Computed values

A Ge substitutional on B (Ge(B)) (site 1 of 2) in YAB (YAl3B4O12) (substitution level 1/8) was studied in LDA, where its net spin moment of the cell equals 1 μB.
Within rVV10, a two-dimensional crystal of Ta2TiPt2Se10 (space group Cm, monoclinic) (1-layer-thick film) is found to have a cleavage energy of 0.5 J/m2.
delta-Y4Zr3O12 was studied in HSE06, where its calculated band gap equals 5.7 eV.
ZrPtGe (space group P6_3mc, hexagonal) was studied in r²SCAN, where its density of states within about 0.4 eV of the Fermi level equals 0.241 states/eV per atom.
The (100) surface of MgSnN2 (space group Pna21) (8.9 Å film) was studied in PBEsol, where its calculated band gap equals 0.3 eV. In the lab, bulk MgSnN2 (alloy, Fm-3m) shows a band gap of 2.3 eV.
Within PBEsol, the (010) facet of Rb2H2Te (space group C2/c, monoclinic) (11.8 Å thick layer) is found to have an electron affinity of 1.2 eV.
Within PBEsol, a thin (010)-oriented layer of SrRuSi2 (thickness: approx. 8 Å, indexing: ordered cell) is found to have a density of states within about 0.2 eV of the Fermi level of 0.636 states/eV per atom.
The (101) facet of AgAl4 (space group I4/mmm, tetragonal) (11.4 Å thick layer) was studied in r²SCAN, where its mean distance to the nearest neighbour equals 2.758 Å, its distance between the film's outermost nuclei equals 10.65 Å and its shortest distance between two atoms equals 2.724 Å.
BaMnP2Se8 (space group P-3) was studied in r2SCAN+rVV10, where its largest spin moment on one atom equals 3.420 μB.
Pt6Al8Si (space group R-3) was studied in MACE-MPA-0 (machine-learned potential), where its bulk modulus equals 163 GPa.
Within HSE06, HoAgTe2 (space group P-42_1m, tetragonal) (remark: doubtful) is found to have a calculated band gap of 1.5 eV.
Within PBEsol, Hf5ZrCO2 (space group Cm, monoclinic) is found to have a bulk modulus of 180 GPa.
A thin (001)-oriented layer of Pd2Au5Ag2 (film thickness ~8 Å, plane indexed on the ordered lattice, Cu replacing the outermost Au atoms) was studied in PBEsol (remark: doubtful), where its density of states within about 0.2 eV of the Fermi level equals 0.286 states/eV per atom.
A neutral As monovacancy (V(As)) (site 3 of 3) in In2Al5P4As3 (space group R3m, rhombohedral) (42 atoms/cell) was studied in PBEsol (remark: doubtful: the moment doesn't fit the electron count, so bands are partly filled on this k-mesh), where its net spin moment of the cell equals 0.845 μB and its largest spin moment on one atom equals 0.066 μB.
Mn3Ge (space group Pm-3n, cubic) was studied in r²SCAN (remark: doubtful), where its shear modulus (Hill average) equals 49.93 GPa, its Young's modulus (Hill average) equals 125.7 GPa, its elastic constant C11 equals 198.2 GPa, its elastic constant C12 equals 31.22 GPa, its elastic constant C44 equals 34.93 GPa and its Poisson's ratio (Hill average) equals 0.259.
A Sr substitutional on Ca (Sr(Ca)) (15-fold site) in Ca2Ni12P7 (space group P-6, hexagonal) (substitution level 1/4) was studied in r2SCAN+SOC, where its substitution energy equals 0.8 eV.